Computed values

* Hf2Cu2GeSiAs2 [P-4m2, #115]: r2SCAN+SOC energy of formation -0.57 eV/atom
* Fe6AlSi [P-6m2]: MS2 net moment 1.59 μB/atom; vs experimental value: Fe3Al0.5Si0.5 (alloy): saturation moment per atom 1.38 μB (10 K, spontaneous magnetisation, vibrating sample magnetometer)
* Zn2Sn2P3Sb [C2, #5]: r²SCAN mean electron mass 0.07 m_e
* Fe2CoNi9 [P4/mmm]: GGA-PBEsol net moment 1.04 μB/atom
* V11Mo [Immm, #71], +1.5% uniaxial strain along [010], other dimensions held: HSE calculated band gap 0.00 eV
* MoPt4Ni3 [I4/mmm, #139], at 4.5 GPa: r²SCAN lattice constant a 3.818 Å, lattice constant c 14.64 Å, density 16.37 g/cm³, mean distance to the nearest neighbour 2.620 Å, shortest distance from Pt to its first shell of neighbours 2.606 Å, longest distance from Pt to its first shell of neighbours 2.700 Å
* Hf4CN2 [P1], P1 order with 75% unlike pairs: HSE density of states within about 0.4 eV of the Fermi level 0.233 states/eV per atom
* BaCrO4 [I41/a]: GGA-PBEsol hole mass (harmonic mean over directions) 2.311 m_e
* HgVC4N4S4 [I-4]: r²SCAN net moment 0.07 μB/atom
* Ca2LuAu7P3 [I-4m2, #119]: GGA-PBEsol volume 19.3 Å³/atom
* Pb2CdS3 [Immm, #71]: GGA-PBEsol volume 23.6 Å³/atom
* Ti7W5 [Cmmm], +1.5% biaxial strain in the (001) plane: PET-MAD-S 1.6 (machine-learned potential) energy relative to the unstrained cell 4.015 meV/atom, mean in-plane stress, positive in tension 2.543 GPa
* PdCoPt2 [P4/mmm]: GGA-PBEsol density 16.58 g/cm³, mean distance to the nearest neighbour 2.696 Å, lattice constant a 3.825 Å, lattice constant c 3.802 Å, mean distance from the Pd site to its 12 nearest neighbours 2.699 Å
* GaIn3N3As [P3m1]: r²SCAN energy of formation -0.05 eV/atom
* In4Ga3AlAs8 [P-4m2, #115]: PET-OMat-S (machine-learned potential) energy of formation -0.28 eV/atom
* Ti3NiS6 [R-3, #148]: rSCAN density of states within about 0.2 eV of the Fermi level 0.345 states/eV per atom
* ErB2C [Pmma, #51]: PET-OMat-S (machine-learned potential) shear modulus (Hill average) 127.1 GPa, Young's modulus (Hill average) 303.6 GPa, Poisson's ratio (Hill average) 0.194, longitudinal speed of sound in a polycrystal 6.618 km/s, transverse speed of sound in a polycrystal 4.077 km/s, elastic Debye temperature 603.9 K
* MgGeN2 (magnesium germanium nitride) [R-3m, #166]: r²SCAN density 5.512 g/cm³, mean distance to the nearest neighbour 2.075 Å, lattice constant a 2.960 Å, lattice constant c 14.88 Å, mean distance from the Ge site to its 6 nearest neighbours 2.035 Å; vs experimental value: MgGeN2 (Pna21): density 4.41 g/cm³ (X-ray density, X-ray powder diffraction)
* TlPb2F5 [I4/mmm, #139]: rev-vdW-DF2 volume 18.6 Å³/atom
* MoAl5 [P6322]: r²SCAN volume 15.1 Å³/atom; vs experimental value: volume 15.43 Å³/atom (diffraction)
* Ti2Se3Te [P-6m2, #187]: r2SCAN+D3(BJ) lattice constant a 3.541 Å, lattice constant c 25.77 Å, density 5.462 g/cm³, mean distance to the nearest neighbour 2.623 Å, shortest distance from Te to its first shell of neighbours 2.742 Å, longest distance from Te to its first shell of neighbours 2.742 Å
* Sc3Zr2Co2 [C2/m, #12]: MACE-MPA-0 (machine-learned potential) (remark: without LO-TO splitting) top optical phonon 193 cm-1
* ZrSi2 [Cmcm]: PET-MAD-S 1.6 (machine-learned potential) bulk modulus 120 GPa
* V2PdLi [P4/mmm]: r²SCAN calculated band gap 0.00 eV